Calculated properties

r2SCAN meta-GGA gives cubic NbCo2Zn [Fm-3m] (+1.2% biaxial strain in the (001) plane) a lowest ω_opt(Γ) (< 0 if imaginary) of 202.7 cm⁻¹.

HSE06 hybrid DFT gives orthorhombic BaPb2F6 [Immm] (at 5 GPa) a theoretical direct band gap of 6.271 eV.

PET-OMAD-S (machine-learned potential) predicts that BaCa2P2 [P-3m1] has a B0 of 40 GPa.

SevenNet-0 (machine-learned potential) gives orthorhombic WMoRu5Rh [Amm2] a B0 of 305 GPa.

GGA-PBEsol gives hexagonal ScTiRu [P-62m] (remark: doubtful) a phonon contribution to the basal-plane electrical resistivity at 300 K of 228.5 μΩ·cm, a phonon resistivity ρph parallel to c at T = 300 K of 167.6 μΩ·cm, an electron-phonon coupling constant λ of 1.078 and an electron mean free path at 300 K of 0.977 nm.

N12 predicts that cubic IrGa2 [Fm-3m] has a C44 of 38.94 GPa, a Poisson's ratio (Voigt–Reuss–Hill average) of 0.406, a longitudinal acoustic velocity (polycrystalline average) of 4.177 km s⁻¹, a speed of sound (shear waves, polycrystal) of 1.665 km s⁻¹ and a Debye temperature ΘD from the average sound velocity of 219.4 K.

GGA-PBEsol predicts that hexagonal Y3Cu3SiGe2 [P-62m] (remark: doubtful) has a phonon contribution to the basal-plane electrical resistivity at 300 K of 84.73 μΩ·cm, a phonon resistivity ρph parallel to c at T = 300 K of 29.99 μΩ·cm, an electron-phonon coupling constant λ of 0.135 and an electron mean free path at 300 K of 13.03 nm.

GGA-PBEsol predicts that MgRuAgSi [F-43m] has a mean density of states in a window of roughly ±0.2 eV centred on EF of 0.490 states/eV per atom, a Fermi-surface average of vF of 6.035 10⁵ m/s, a shear modulus (VRH average) of 27.38 GPa, a polycrystalline Young's modulus (Hill) of 77.47 GPa, a C11 of 167.8 GPa and a C12 of 142.8 GPa.

r2SCAN+rVV10 gives orthorhombic MgZr3N [Pmmm] (-2.4% uniaxial strain along [100]) a mean density of states in a window of roughly ±0.2 eV centred on EF of 0.571 states/eV per atom.

GGA-PBEsol predicts that orthorhombic W2N (ditungsten nitride) [Pmmn] has a mean density of states in a window of roughly ±0.4 eV centred on EF of 0.356 states/eV per atom and a Γ-point frequency of the computational cell's topmost phonon branch of 585.6 cm⁻¹.

GGA-PBEsol predicts that monoclinic Sc2GaAlN4 [P2/m] (+1% uniaxial strain along [100]) has an E_strain of 0.956 meV/atom and an axial stress under uniaxial loading (tensile positive) of 3.250 GPa.

r2SCAN meta-GGA gives orthorhombic BeCd3Se2Te2 [Cmm2] a formation energy per atom of -0.6 eV/atom.

rMS-RPBEl gives orthorhombic MgY2Co2 [Immm] (at 1.5 GPa) a volume of 19 A^3/atom.

HISS gives tetragonal MgTaAu2 [I4/mmm] (on the lattice of MgTaIr2) a mean density of states in a window of roughly ±0.2 eV centred on EF of 0.347 states/eV per atom and a Fermi-surface average of vF of 7.075 10⁵ m/s.

r2SCAN meta-GGA predicts that hexagonal FeNi5 [P-6m2] has a volume of 11 A^3/atom.

WC gives triclinic CuBiW2O8 [P1] (+0.5% biaxial strain in the (001) plane) a theoretical direct band gap of 1.303 eV. Experimentally, unstrained CuBiW2O8 (P1) has a smallest direct gap of 1.91 eV (powder, UV-visible absorption).

r2SCAN+SOC predicts that tetragonal Cd4SnSe5 [I4/mmm] has a mean density of states in a window of roughly ±0.2 eV centred on EF of 0.137 states/eV per atom.

GGA-PBEsol gives rhombohedral Al4BAs5 [R3m] (remark: without LO-TO splitting) a maximum zone-center phonon frequency (no LO-TO splitting) of 623 cm⁻¹.

rev-vdW-DF2 gives orthorhombic PtPd2 [Cmcm] a mean density of states in a window of roughly ±0.2 eV centred on EF of 1.976 states/eV per atom.

GGA-PBEsol gives NbRuMo2 [P4/mmm] a C13 of 214.8 GPa, a C33 of 362.1 GPa, a C44 of 97.14 GPa, a Poisson's ratio (Voigt–Reuss–Hill average) of 0.343, a longitudinal acoustic velocity (polycrystalline average) of 6.103 km s⁻¹ and a speed of sound (shear waves, polycrystal) of 2.987 km s⁻¹.

HSE06 hybrid DFT predicts that cubic KAg3ZrSe4 [P-43m] has a theoretical electronic band gap of 2.1 eV.

PET-MAD-S 1.6 (machine-learned potential) predicts that triclinic TaNb3As4P4 [P1] has a volume of 17 A^3/atom.

PET-OMat-S (machine-learned potential) predicts that tetragonal YPt2B2C (yttrium platinum borocarbide) [I4/mmm] has a C44 of 60.45 GPa, a Poisson's ratio (Voigt–Reuss–Hill average) of 0.321, a longitudinal acoustic velocity (polycrystalline average) of 5.367 km s⁻¹, a speed of sound (shear waves, polycrystal) of 2.754 km s⁻¹ and a Debye temperature ΘD from the average sound velocity of 390.9 K.

r2SCAN meta-GGA predicts that monoclinic CsSbO2 [C2/c] has a formation energy per atom of -1.6 eV/atom.

M06-2X gives trigonal AlBNP [P3m1] (at 5 GPa) a theoretical electronic band gap of 4.2 eV.

BEEF-vdW gives tetragonal TiNbGa2As2 [P4mm] a formation energy per atom of -0.4 eV/atom.

rev-vdW-DF2 gives tetragonal MgNi2In [P4/mmm] a volume of 15 A^3/atom.

AM05 predicts that SrTiNiAs2 [I-4m2] has a mean density of states in a window of roughly ±0.2 eV centred on EF of 0.243 states/eV per atom.

SOGGA gives tetragonal MgMnP [P4/nmm] a formation energy per atom of -0.6 eV/atom.

r2SCAN meta-GGA gives rhombohedral CsClF6 [R-3m] (+2% uniaxial strain along [11-20]) a static dielectric constant κ of 8.

HSE06 hybrid DFT gives hexagonal TaTiCN [P-6m2] (on the lattice of TaWCN) a mean density of states in a window of roughly ±0.2 eV centred on EF of 0.475 states/eV per atom.

GGA-PBEsol gives triclinic AlPOSe3 [P1] a formation energy per atom of -0.8 eV/atom.